DFT results

At the MN12-SX level, CdCN2 (R-3m) (-1% biaxial strain in the (0001) plane) shows a computed VBM–CBM gap of 3.36 eV. According to HSE, MgMn6Se5Te2 (No. 160) (remark: not the ground state) has a computed VBM–CBM gap of 1.05 eV. Measurements on SnSeS (alloy, P-3m1) find a band gap of 1.59 eV (nanostructure, diffuse reflectance). According to GGA-PBEsol, SnSeS (No. 24) has a computed VBM–CBM gap of 1.35 eV. At the LDA level, SnGe3C2 (No. 156) ((0001) in-plane biaxial strain of -1.6%) shows a computed VBM–CBM gap of 0.00 eV. According to HSE, K2LiSb (No. 160) has a computed VBM–CBM gap of 1.08 eV. In the lab, KTaN2 (Pbca) shows a band gap of 2.5 eV (powder, diffuse reflectance). According to GW (G0W0@PBEsol), KTaN2 (No. 122) has a computed VBM–CBM gap of 3.52 eV. At the GGA-PBEsol level, SnGe3 (No. 115) shows a computed VBM–CBM gap of 0.00 eV. At the GGA-PBEsol level, CuGePS (R3m) (+1.12% shear strain between [1-100] and [11-20]) shows a computed VBM–CBM gap of 0.00 eV. At the DD-r²SCANH+SOC level, RbLiHfF6 (No. 149) shows a computed VBM–CBM gap of 13.45 eV. According to r²SCAN, Mg4SiGeO8 (I-4) has a computed VBM–CBM gap of 4.50 eV. According to HSE, Cu2In (No. 15) ((010) in-plane biaxial strain of -1.2%) has a computed VBM–CBM gap of 0.00 eV. At the HSE level, TiNbCu4 (Immm) shows a computed VBM–CBM gap of 0.00 eV. At the HSE level, ScHfPtPd (No. 216) shows a computed VBM–CBM gap of 0.00 eV. At the HSE level, YSc2InN4 (No. 25) ((010) in-plane biaxial strain of +2%) shows a computed VBM–CBM gap of 1.73 eV. At the mBEEF level, B5N3PAs (No. 44) ((100) in-plane biaxial strain of +3%) shows a computed VBM–CBM gap of 0.59 eV. At the r²SCAN level, Ta2Ru2VN5 (P-6m2) shows a computed VBM–CBM gap of 0.00 eV. According to HSE, Lu2NS (No. 194) has a computed VBM–CBM gap of 0.00 eV. At the HSE level, Rb2Zn2PAs (No. 187) shows a computed VBM–CBM gap of 1.14 eV. At the HSE level, In3BN2P2 (No. 6) shows a computed VBM–CBM gap of 0.00 eV. According to LDA, calcium fluoroberyllate (No. 88) (+1.8% [110]/[001] shear strain) has a computed VBM–CBM gap of 7.78 eV. At the HISS level, Nb2TaMo (Cmm2) shows a computed VBM–CBM gap of 0.00 eV. According to TM, TeS3 (No. 167) has a computed VBM–CBM gap of 0.00 eV. Experimentally, TaV2 (Fd-3m) has a band gap of 0 eV (C-15, a metal, no gap). According to mBEEF, C15 TaV2 has a computed VBM–CBM gap of 0.00 eV. At the vdW-DF3-opt2 level, Nb2Se5 (No. 12) shows a computed VBM–CBM gap of 0.00 eV. According to HSE, GaBP2 (No. 156) has a computed VBM–CBM gap of 1.08 eV. According to HSE, SrHfV2O8 (No. 12) has a computed VBM–CBM gap of 4.69 eV. According to LDA, Sr2SnI6 (No. 12) ((001) in-plane biaxial strain of +1.5%) has a computed VBM–CBM gap of 2.21 eV. At the HSE level, LiLuC2O6 (No. 148) (under uniaxial strain of +1.6% in the [0001] direction) shows a computed VBM–CBM gap of 6.59 eV. When unstrained CuInS2 (chalcopyrite, I-42d) is measured, the band gap is 1.53 eV (single crystal, 300 K, spectroscopic ellipsometry). According to GGA-PBEsol, CuAu-ordered CuInS2 (P-4m2) (-1.5% biaxial strain in the (110) plane) has a computed VBM–CBM gap of 0.00 eV. According to HSE06+D3, Au2Ga2Se3S (No. 6) (fixed Au2Al2Se3S cell) has a computed VBM–CBM gap of 1.70 eV. According to HSE, HfZrTa2Ge2 (No. 107) has a computed VBM–CBM gap of 0.00 eV. According to r²SCAN, MgLa2TlN (P4/mmm) has a computed VBM–CBM gap of 0.00 eV.